formula & symmetry & functional & result & experimental value \\
\hline
Rb$_3$NaTh$_2$S$_6$ & C2/m & r²SCAN+rVV10 & average volume of rubidium atoms by Bader partitioning 28.1 Å3; average volume of sodium atoms by Bader partitioning 10.0 Å3; average volume of thorium atoms by Bader partitioning 21.1 Å3; average volume of sulfur atoms by Bader partitioning 35.6 Å3 & - \\
KSc(SO4)2 & P-3m1 & r²SCAN & per-atom electron population of the occupied O(2p) states 4.9; normalized first moment of the occupied O 2p projected density of states about the VBM -2.77 eV & - \\
Rb2PdC2 & P-3m1 & r²SCAN shifted to the HSE06 gap & n$_{⊥c}$ (λ = 589 nm) 2.06; index of refraction for c-polarized light (589 nm) 3.28 & - \\
LaY$_2$Sn & Cmcm & r²SCAN & ħω_p 1.80 eV; root-mean-square Fermi velocity 2.29 ×10⁵ m/s; electrical resistivity times electron MFP 37.8 ×10⁻¹⁶ Ω m²; minimum plasma frequency 1.48 eV; largest principal plasma frequency 1.96 eV; best-axis ρλ 31.0 ×10⁻¹⁶ Ω m² & - \\
ScIrZn2 & Pmmn & r²SCAN & ΔH$_f$ -0.59 eV atom⁻¹ & - \\
MgAg$_6$Au$_5$ & C2/m & r²SCAN & V$_{zz}$ at the Mg nucleus 0.78 ×10²¹ V/m²; asymmetry parameter of the electric field gradient at Mg 0.23; Mg quadrupolar coupling constant C$_Q$ (absolute value) 3.75 MHz; highest-frequency Mg NQR line 1.11 MHz & - \\
FeNiCu$_2$ & P4mm & r²SCAN & rigidity modulus 69.5 GPa; E 184 GPa; Poisson's ratio (μ) 0.32; calculated density 8.83 g/cm³; hydrostatic bulk modulus 174 GPa; universal anisotropy index A^U 1.6 & - \\
matlockite PbClF & - & HSE & theoretical E$_g$ 4.53 eV & band gap 5.2 eV (single crystal, reflection spectroscopy) \\
Ac$_2$IrO$_6$ & P2$_1$/c & r²SCAN & unsigned on-site spin magnetic moment (Ir, w/ SOC) 1.06 μB; unsigned on-site spin magnetic moment (O, w/ SOC) 0.17 μB & - \\
MnNi$_5$Pt$_6$ & Cmmm & r²SCAN & per-atom electron population of the occupied Mn(3d) states 5.5; band center ε_3d − E$_F$ of occupied Mn states -2.78 eV; per-atom electron population of the occupied Ni(3d) states 8.7; band center ε_3d − E$_F$ of occupied Ni states -2.09 eV; per-atom electron population of the occupied Pt(5d) states 9.0; band center ε_5d − E$_F$ of occupied Pt states -3.65 eV & - \\
Sc5RuIr4 & P4/mmm & r²SCAN & ΔH$_f$ -1.03 eV atom⁻¹ & - \\
SnVTe$_4$ & C2/m & r²SCAN+rVV10 & volume 29.3 Å³/atom & - \\
CsKFe$_2$I$_8$ & C2/m & r²SCAN+U+rVV10 & per-atom electron population of the occupied I(5p) states 5.5; normalized first moment of the occupied I 5p projected density of states about the VBM -1.33 eV & - \\
GdTcSi & P4/nmm & r²SCAN & average Bader charge of Gd 1.39 e; average Bader charge of Tc -0.77 e; average Bader charge of Si -0.62 e & - \\
Ba$_2$BiPuO$_6$ & C2/m & r²SCAN+U & unsigned on-site spin magnetic moment (Pu, w/ SOC) 2.66 μB & - \\
LaYAuSi$_3$ & Fmmm & r²SCAN & electronic density of states at the Fermi level N(E$_F$) 0.34 per eV per atom & - \\